With SevenNet-l3i5 (machine-learned potential), we obtain for orthorhombic ordered Cd0.75Zn0.25F2 (Cmmm, #65) a shear modulus (Hill average) of 23.81 GPa, a Young's modulus (Hill average) of 65.08 GPa, a Poisson's ratio (Hill average) of 0.367, a longitudinal speed of sound in a polycrystal of 4.709 km/s, a transverse speed of sound in a polycrystal of 2.159 km/s and an elastic Debye temperature of 293.5 K.
With DFT-PBEsol, we obtain for cubic BaSrZrSnO6 (F-43m, #216) (+1.6% biaxial strain in the (001) plane, other dimensions held) a mean distance to the nearest neighbour of 2.244 Å, a shortest distance from O to its first shell of neighbours of 2.051 Å and a longest distance from O to its first shell of neighbours of 2.097 Å.
With HSE06@PBE, we obtain for orthorhombic ordered Sn0.25Si0.25Ge0.5O2 (Imm2, #44) a calculated band gap of 3.6 eV.
With HSE06@PBE, we obtain for rhombohedral ordered Mg0.5Cd0.5SnO3 (R3, #146) (at 6 GPa) a calculated band gap of 3.3 eV.
Calculations on 1T-PtSe2 (P-3m1) (-2.25% biaxial strain in the (0001) plane) with DFT-r2SCAN yield a density of states within about 0.2 eV of the Fermi level of 0.183 states/eV per atom and a mean Fermi velocity of 4.323 10⁵ m/s.
Calculations on RuCo2Ni2Si10 (I4mm) (-2.25% biaxial strain in the (001) plane) with DFT-PBEsol yield a lattice constant a of 3.699 Å, a lattice constant c of 28.26 Å, a density of 5.302 g/cm³, a mean distance to the nearest neighbour of 2.298 Å, a shortest distance from Ni to its first shell of neighbours of 2.291 Å and a longest distance from Ni to its first shell of neighbours of 2.338 Å.
Calculations on NbTi3Si8 (Pmm2) (+1% uniaxial strain along [100]) with DFT-PBEsol (remark: doubtful: the average over energy may be far from the value at the Fermi level itself, and can even change the other way) yield a density of states within about 0.4 eV of the Fermi level of 0.336 states/eV per atom.
Calculations on CaF2-type CoSi2 with DFT (LDA) (remark: without LO-TO splitting) yield a highest zone-center phonon of 349 cm⁻¹.
Calculations on ScCu2GaO4 (P-3m1) (+1.6% uniaxial strain along [0001]) with DFT-PBEsol (remark: without LO-TO splitting) yield a highest zone-center phonon of 717 cm⁻¹.
Calculations on CsCl-type SbIn (Pm-3m) with MACE-MPA-0 (machine-learned potential) yield an elastic constant C11 of 33.06 GPa, an elastic constant C12 of 47.61 GPa and an elastic constant C44 of 6.67 GPa.
Calculations on tetragonal ordered PbS0.2Te0.8 (I4/mmm, #139) (+2% biaxial strain in the (001) plane) with GFN1-xTB (tight binding) yield a volume of 30 Å³ per atom.
Calculations on NaCl-type HgSe with PET-OMAD-S (machine-learned potential) yield a volume of 23 Å³ per atom. In experiments on HgSe (F-43m), the volume is 27.98 Å³/atom (diffraction).
Calculations on TiSiC2 (R3m) with optB88-vdW yield an electron effective mass of 0.71 electron masses.
Calculations on trigonal Al3NPAs (P3m1, #156) (-0.8% biaxial strain in the (0001) plane) with DFT (LDA) yield an energy relative to the unstrained cell of 1.334 meV/atom and a mean in-plane stress, positive in tension of -1.565 GPa.
Calculations on Ga-I (-4.5% biaxial strain in the (001) plane, other dimensions held) with PET-OMAD-S (machine-learned potential) yield an energy relative to the unstrained cell of 37.92 meV/atom and a mean in-plane stress, positive in tension of -7.988 GPa.
With DFT-r2SCAN, we obtain for tetragonal GeSb2Se2Te2 (I-4m2, #119) a volume of 29 Å³ per atom.
Calculations on rutile HfO2 (P42/mnm) (-1% biaxial strain in the (001) plane) with HSE06@PBE yield a calculated smallest direct gap of 5.810 eV. Experimentally, unstrained HfO2 (monoclinic, P21/c) has a smallest direct gap of 5.61 eV (powder, 300 K, diffuse reflectance).
Calculations on rhombohedral Sn3HgSe4 (R-3m, #166) (on the lattice of Pb3HgSe4) with DFT-r2SCAN yield a mean distance to the nearest neighbour of 3.020 Å and a mean distance from the Sn site to its 6 nearest neighbours of 3.046 Å.
With DFT-PBEsol, we obtain for trigonal In2GaPAs2 (P3m1, #156) (+3% uniaxial strain along [0001]) a lattice constant a of 4.130 Å, a lattice constant c of 10.51 Å, a density of 5.135 g/cm³, a mean distance to the nearest neighbour of 2.530 Å, a shortest distance from In to its first shell of neighbours of 2.555 Å and a longest distance from In to its first shell of neighbours of 2.686 Å.
Calculations on rhombohedral CaMgPBr (R3m, #160) with PBE+D3(BJ) yield a calculated band gap of 1.9 eV.
Calculations on cubic SiC7 (P-43m, #215) with GFN1-xTB (tight binding) yield a Vickers hardness (empirical estimate) of 42.67 GPa, a longitudinal speed of sound in a polycrystal of 15.17 km/s, a transverse speed of sound in a polycrystal of 9.191 km/s and an elastic Debye temperature of 1584 K.
Calculations on rhombohedral Ti5Nb2C3N4 (R3m, #160) (at 4 GPa) with vdW-DF-cx yield a density of states within about 0.4 eV of the Fermi level of 0.338 states/eV per atom.
Calculations on cubic La2ZnHfO6 (Fm-3m, #225) (on the lattice of La2ZnTiO6) with DFT (LDA) yield a calculated band gap of 1.5 eV.
Calculations on orthorhombic CoNi4Si10 (Immm, #71) (+2% uniaxial strain along [001]) with DFT-PBE yield a calculated band gap of 0.0 eV.
With DFT-PBEsol, we obtain for rutile SnO2 (P42/mnm) (remark: without LO-TO splitting) a highest zone-center phonon of 733 cm⁻¹. In the lab, it shows a highest zone-centre phonon of 776 cm⁻¹ (rutile, B2g Raman).
With DFT (LDA), we obtain for Sn (P63/mmc) a volume of 34 Å³ per atom. Experimentally, Sn (I41/amd) has a volume of 27.05 Å³/atom (diffraction).
Calculations on CoRuAl2 (P4/mmm) with DFT-PBEsol yield a density of states within about 0.2 eV of the Fermi level of 0.549 states/eV per atom, a mean Fermi velocity of 4.055 10⁵ m/s, a shear modulus (Hill average) of 117.8 GPa, a Young's modulus (Hill average) of 296.3 GPa, an elastic constant C11 of 323.0 GPa and an elastic constant C12 of 134.5 GPa.
With DFT-PBEsol, we obtain for trigonal Te (P3121, #152) (+2.25% uniaxial strain along [1-100]) an energy relative to the unstrained cell of 1.436 meV/atom and a uniaxial stress, positive in tension of 0.637 GPa.
Calculations on Pd5CoSi2Ge (Amm2) with PET-OMat-S (machine-learned potential) (remark: without LO-TO splitting) yield a highest zone-center phonon of 368 cm⁻¹.
Calculations on trigonal ordered Mg0.5Zn0.5O (P3m1, #156) (-1% uniaxial strain along [1-100]) with DFT-PBE yield an energy relative to the unstrained cell of 0.512 meV/atom and a uniaxial stress, positive in tension of -1.227 GPa.
Calculations on tetragonal YInN2 (P4/mmm, #123) with DFT-PBEsol yield a density of states at the Fermi level of 0.018 states/eV per atom.
Calculations on trigonal ordered InTe0.5Se0.25S0.25 (P3m1, #156) (P3m1 order with 12% unlike pairs) with DFT (LDA) (remark: doubtful: it includes the strain energy of another functional's geometry) yield a formation energy of -0.4 eV per atom.